First-principles data

Task: estimate the PET-OMat-S (machine-learned potential) result for cubic Lu3TlC (Pm-3m, No. 221).
Answer: K0 85 GPa

Q: What does LDA (VWN) give for HfZr4N5 (I4/mmm)?
A: The electronic density of states near the Fermi level (within about 0.2 eV) is 0.330 states/eV per atom.

Task: estimate the PBEsol result for Sr2CN2H2 (P-3m1).
Answer: V/N 17 Å³/atom

Q: What does HSE06@PBE give for orthorhombic SrGa2Te4 (Cccm, No. 66)?
A: The theoretical Eg^dir is 1.226 eV.
As measured, SrGa2Te4 (I4/mcm) has a band gap of 0.93 eV (powder, 295 K, diffuse reflectance).

Q: What does PBEsol give for monoclinic AlVNb2O8 (Cm, No. 8) (spins alternating (110) planes)?
A: The total magnetic moment per atom is 0.0 Bohr magnetons per atom.

Q: What does PET-OMat-S (machine-learned potential) give for orthorhombic ordered AlP0.625Sb0.375 (Amm2, No. 38)?
A: The K0 is 66 GPa.

Q: What does r2SCAN give for tetragonal SrNi2GaAl (I-4m2, No. 119)?
A: The V/N is 18 Å³/atom.

Q: What does MACE-MPA-0 (machine-learned potential) give for cubic Mn4Co8SnPb3 (Pm-3m, No. 221) (-1.6% uniaxial strain along [001])?
A: The energy relative to the unstrained structure is 1.207 meV/atom and the uniaxial stress (+ tensile, − compressive) is -1.735 GPa.

Q: What does SCAN+rVV10 give for orthorhombic MgY3Rh3Zn2 (Amm2, No. 38)?
A: The electronic density of states near the Fermi level (within about 0.2 eV) is 0.496 states/eV per atom.

Q: What does PBEsol give for CsKNaP (P-3m1)?
A: The K0 is 10 GPa.

Task: estimate the r2SCAN result for orthorhombic Y2GaAl4Si (Amm2, No. 38) (-1.5% biaxial strain in the (001) plane) (remark: doubtful).
Answer: energy relative to the unstrained structure 2.151 meV/atom

Q: What does PBEsol give for monoclinic CrAu4 (C2/m, No. 12)?
A: The lattice parameter a is 9.054 Å, the cell parameter along the b axis is 3.977 Å, the c-axis lattice parameter is 6.399 Å, the D_calc is 16.97 g/cc, the average nearest-neighbour interatomic distance is 2.815 Å and the interaxial angle β in the conventional cell is 134.5 deg.

Q: What does r²SCAN+rVV10 give for rhombohedral MgZnPbCrO6 (R3, No. 146) (remark: doubtful: it includes the strain energy of another functional's geometry)?
A: The formation energy is -1.8 eV atom⁻¹.

Q: What does PBEsol give for monoclinic ScCuV2O7 (C2, No. 5) (remark: doubtful: it relaxed to a cell whose proportions differ from the given one's by over 8%)?
A: The V/N is 12 Å³/atom.

Q: What does PET-OMAD-S (machine-learned potential) give for monoclinic LaSc6InN8 (C2/m, No. 12)?
A: The V/N is 12 Å³/atom.

Q: What does rVV10 give for nevskite (BiSe) (+1.5% uniaxial strain along [1-100], other dimensions held)?
A: The energy relative to the unstrained structure is 1.489 meV/atom and the uniaxial stress (+ tensile, − compressive) is 1.075 GPa.

Task: estimate the PET-MAD-S 1.6 (machine-learned potential) result for tetragonal Rb2Cd2SbBi (P4mm, No. 99) (on the lattice of Rb2Cd2AsBi).
Answer: C44 8.71 GPa, ν_VRH 0.301, polycrystalline longitudinal sound velocity 2.750 km/s, polycrystalline shear wave velocity 1.466 km/s and ΘD (elastic) 152.4 K

Q: What does r2SCAN give for tetragonal ordered SrZr0.5Ti0.5N2 (P4mm, No. 99)?
A: The K0 is 123 GPa.

Task: estimate the LDA result for cubic ScAg2Zn (Fm-3m, No. 225).
Answer: formation energy -0.3 eV atom⁻¹

Task: estimate the HSE06 result for rhombohedral ordered In0.6Al0.4P0.6As0.4 (R3m, No. 160) (-3.6% biaxial strain in the (0001) plane, other dimensions held).
Answer: average nearest-neighbour interatomic distance 2.431 Å, minimum distance from As to its nearest neighbors 2.426 Å and longest As bond length in the first coordination shell 2.576 Å

Q: What does PBEsol give for Sc5HfLi4 (P4/mmm)?
A: The theoretical band gap is 0.0 eV.

Task: estimate the GW (G0W0@r²SCAN) result for tetragonal CO2 (P4_2/mnm, No. 136) (started as P42/mnm).
Answer: theoretical band gap 10.7 eV

Q: What does r²SCAN+D3(BJ) give for trigonal ZrSn3S5Te3 (P3m1, No. 156)?
A: The theoretical band gap is 0.0 eV.

Q: What does DD-PBE0 give for monoclinic ordered In0.5Al0.5Cl3 (C2, No. 5) (+0.5% uniaxial strain along [100])?
A: The theoretical band gap is 6.6 eV.